Benchmark for NaSbO3 (Pnma)

Volume
- calculated, r²SCAN: 12.57 Å³/atom
- lab: 11.21 Å³/atom (diffraction)